Simulation summary

crystal	symmetry	case	lab value	theory	result
AlGa$_{3}$P$_{4}$	P3m1	-	-	r²SCAN	computed bandgap energy 1.76 eV
A15 CoV$_{3}$	-	-	-	DFT-LDA	average DOS within approximately ±0.2 eV of the Fermi level 0.830 states/eV per atom
zinc sulfide	P3m1	under biaxial strain of -1.5% in the (10-10) plane	unstrained ZnS (8-layer polytype, P63mc): volume = 19.71 Å³/atom (diffraction)	HSE	volume 19.6 Å³/atom
Cu$_{2}$CaSiSe$_{4}$	I-42m	-	-	r2SCANh	volume 23.0 Å³/atom